Comparing methods with experiment: lattice constant a

Nd2PdO4 (I4/mmm)
- calculated, PBEsol: 3.977 Å
- measured: 4.002 Å (X-ray powder diffraction)

RbNiBr3 (P63/mmc)
- calculated, PBE: 7.489 Å
- measured: 7.268 Å (2H-BaNiO3 type)

Nd5Co19B6 (P6/mmm)
- calculated, PBE: 5.116 Å
- measured: 5.122 Å (298 K)

MgMnO3 ilmenite
- calculated, PBEsol: 4.927 Å
- calculated, r²SCAN: 4.93 Å
- calculated, PBE+U: 5.014 Å
- measured: 4.945 Å (trigonal)

ZrRuSi (P-62m)
- calculated, PBEsol: 6.643 Å
- calculated, r²SCAN: 6.68 Å
- calculated, PBE: 6.702 Å
- measured: 6.684 Å (Fe2P type, 298 K)
- measured: 6.684 Å (diffraction)

Pu2Co (P-62m)
- calculated, PBEsol: 6.928 Å
- measured: 7.763 Å (X-ray diffraction)
- measured: 7.732 Å (X-ray diffraction)
- measured: 7.902 Å (Fe2P (C22) type, Pu-rich limit)
- measured: 7.762 Å (Fe2P type)

Na3As-type Rb3As (P63/mmc)
- calculated, PBE: 6.174 Å
- measured: 6.05 Å (powder, X-ray diffraction)
- measured: 6.052 Å (Na3As type)
- measured: 6.057 Å (Na3As type)

NaCu3V4O12 (Im-3)
- calculated, r²SCAN: 7.208 Å
- measured: 7.253 Å (polycrystal)

CrSiTe3 (R-3)
- calculated, rev-vdW-DF2: 6.813 Å
- calculated, PBE+D3(BJ): 6.743 Å
- calculated, r2SCAN+D3(BJ): 6.796 Å
- calculated, rVV10: 6.896 Å
- calculated, r2SCAN+rVV10: 6.814 Å
- measured: 6.747 Å (hexagonal)
- measured: 6.76 Å (rhombohedral layered, hexagonal setting, X-ray diffraction)
- measured: 6.761 Å (trigonal layered van der Waals, 300 K, hexagonal setting, synchrotron powder XRD)
- measured: 6.758 Å (hexagonal)

pilsenite (Bi4Te3) (R-3m)
- calculated, r2SCAN+rVV10: 4.448 Å
- calculated, r²SCAN: 4.469 Å
- calculated, PBEsol: 4.441 Å
- calculated, PBE+D3(BJ): 4.446 Å
- calculated, PBE: 4.509 Å
- measured: 4.447 Å (powder XRD)
- measured: 4.446 Å (pilsenite, X-ray diffraction)
- measured: 4.444 Å (powder XRD)
- measured: 4.451 Å (pilsenite)

Hg3Se2Cl2 (I213)
- calculated, PBEsol: 9.091 Å
- calculated, HSE06: 9.273 Å
- measured: 9.06 Å

D019 MgCd3
- calculated, PBEsol: 6.152 Å
- calculated, PBE: 6.286 Å
- measured: 6.23 Å (Ni3Sn type)
- measured: 6.26 Å (Ni3Sn type)
- measured: 6.234 Å (powder, 298 K, ordered, annealed and aged, X-ray diffraction)
- measured: 6.233 Å (DO19)

Er3Co11B4 (P6/mmm)
- calculated, PBE: 5 Å
- measured: 5.022 Å (Ce3Co11B4 type, 298 K)

Sr2MnO2Cl2 (I4/mmm)
- calculated, r2SCAN+rVV10: 4.136 Å
- calculated, r²SCAN: 4.153 Å
- measured: 4.097 Å (295 K, synchrotron powder XRD)

La3AgGeS7 (P63)
- calculated, PBE: 10.5 Å
- calculated, r²SCAN: 10.49 Å
- measured: 10.423 Å (hexagonal)
- measured: 10.36 Å (hexagonal)

Gd3BWO9 (P63)
- calculated, PBE+U: 8.7 Å
- measured: 8.565 Å (hexagonal, 300 K, powder XRD)